DFT-r2SCAN gives lanthanum aluminum tantalum oxide (LaAlTa2O8) (C2) a lattice constant a of 6.666 Å, a lattice constant b of 11.56 Å and a lattice constant c of 4.950 Å.

revPBE predicts that the (001) surface of GeSnO4 (P21/c) (10.3 Å film) (remark: doubtful: it includes the strain energy of another functional's geometry) has a surface energy of 1.14 J/m2.

DFT-r2SCAN predicts that Ni-site Au in cobalt nickel silicide (CoNiSi4) (R-3m) (1 in 4) (remark: doubtful: it includes the strain energy of another functional's geometry) has a substitution energy of 2.50 eV.

DFT-PBEsol gives the (101) surface of L10 NiFe (P4/mmm) (16.5 Å film) (remark: doubtful: it includes the strain energy of another functional's geometry) a surface energy of 2.78 J/m2.

DFT-PBE predicts that the (010) surface of MnPd4Zn (P21/m) (8.3 Å film) (remark: not the ground state) has a mean distance to the nearest neighbour of 2.590 Å, a distance between the film's outermost nuclei of 6.274 Å and a shortest distance between two atoms of 2.544 Å.

DFT (LDA) gives Ga2PSb (R3m) a density of states within about 0.2 eV of the Fermi level of 0.040 states/eV per atom.

DFT-PBE gives the PdSeS(010) surface (P212121) (8.6 Å film) a calculated band gap of 0.17 eV. As measured, bulk PdSeS (alloy, Pbca) has a band gap of 0.65 eV.

SCAN predicts that a neutral Mg interstitial in magnesium diselenite (Pbcn) (32-atom cell, from the pure elements) (remark: doubtful: it includes the strain energy of another functional's geometry) has a formation energy of -1.85 eV.

DFT-PBEsol predicts that C-site B (site 4 of 4) in MoSi3C4 (P3m1) (1 in 16) has a substitution energy of 1.57 eV.

DFT-PBE predicts that a neutral vacancy on the N sublattice (next to 1 Al and 3 Ga) in gallium aluminum nitride (GaAlN2) (P3m1) (32-atom cell) (remark: doubtful) has a net spin moment of the cell of 0.121 μB and a largest spin moment on one atom of 0.017 μB.

GLLB-SC predicts that an ultrathin sheet of tin platinum sulfide (SnPtS4) has a hole mass (harmonic mean over directions) of 0.509 m_e.

DFT-PBEsol gives LaGa6 intermetallic (P4/nbm) a volume of 19.5 Å³/atom.

LDA (VWN) predicts that Cd4Se3S (P-43m) (remark: doubtful: it includes the strain energy of another functional's geometry) has an energy of mixing from CdSe and CdS in the F-43m structure of 4.178 meV/atom.

DFT-PBEsol gives SnOS (P213) a lattice constant a of 5.725 Å, a density of 5.904 g/cm³, a mean distance to the nearest neighbour of 2.295 Å and a shortest distance between two atoms of 2.114 Å. As measured, SnOS (phase not stated) has a density of 5.31 g/cm³ (experimental, not X-ray).

PBE+D3(BJ) gives S-site Sb in TaMoS2Se2 (P-6m2) (under -3% of biaxial strain in the (0001) plane (on the ordered crystal's own axes), 1 in 8) a substitution energy of 2.17 eV.

DFT-PBE predicts that the B2 CoTi(110) surface (Pm-3m) (4.2 Å film) has a largest spin moment on one atom of 0.000 μB.

DFT-r2SCAN predicts that the (110) facet of Ag2Cu2Al intermetallic (I4mm) (4.2 Å film) has a work function of 4.57 eV.

WC predicts that the (111) surface of W (Im-3m) (14.6 Å film) has a density of states within about 0.2 eV of the Fermi level of 0.434 states/eV per atom.

DFT-PBEsol gives the RuIrGeSi(110) surface (P4mm) (6.2 Å film) a density of states within about 0.2 eV of the Fermi level of 0.612 states/eV per atom.

PBE0@PBE predicts that an ultrathin sheet of HfSSe (P3m1) (2 layers) has a calculated smallest direct gap of 3.213 eV.

DFT-PBE gives tetragonal lead tetroxide a calculated band gap of 1.14 eV. As measured, it has a band gap of 2.1 eV (powder, optical).

HSE06@PBE predicts that the yttrium orthoniobate(001) surface (P2/c) (10.5 Å film) has an ionization potential of 8.40 eV.

DFT-PBE predicts that Ge-site Sb (site 2 of 4) in Si8CGe7 (Amm2) (14.3% Sb) has a density of states within about 0.4 eV of the Fermi level of 0.155 states/eV per atom.

DFT-PBE predicts that a neutral Al antisite on the Pt site (site 4 of 4) in platinum gallium aluminum phosphide (Pt10GaAlP2) (Pmmm) (28-atom cell) has a density of states within about 0.4 eV of the Fermi level of 0.326 states/eV per atom.

DFT-PBEsol gives tungsten molybdenum tantalum nitride (W2MoTaN4) (P3m1) a density of states within about 0.2 eV of the Fermi level of 0.322 states/eV per atom.

DFT-HSE06 gives the Ge2Sc2Se2Te3(010) surface (Cm) (5.7 Å film) an electron affinity of 3.24 eV.

DFT-PBE predicts that distrontium nitride (R-3m) has a density of states within about 0.4 eV of the Fermi level of 0.340 states/eV per atom.

DFT-PBE predicts that the (100) surface of ScNbSi2 (Pmn21) (9.2 Å film) has a calculated band gap of 0.00 eV.

DFT-PBEsol gives MgYGa intermetallic (P-62m) (remark: doubtful: it includes the strain energy of another functional's geometry) a formation energy of -0.55 eV/atom.

DFT-PBEsol predicts that the (11-20) facet of sudburyite (palladium monoantimonide) (P63/mmc) (12.3 Å film) has a work function of 4.71 eV.

DFT-r2SCAN predicts that a neutral Se vacancy in NbWSe2Te2 (P-6m2) (24-atom cell) (remark: doubtful) has a density of states within about 0.4 eV of the Fermi level of 0.288 states/eV per atom.

r²SCAN+D3(BJ) predicts that Cu4In3AlO8 (P2/m) (remark: doubtful: it includes the strain energy of another functional's geometry) has a formation energy of -1.50 eV/atom.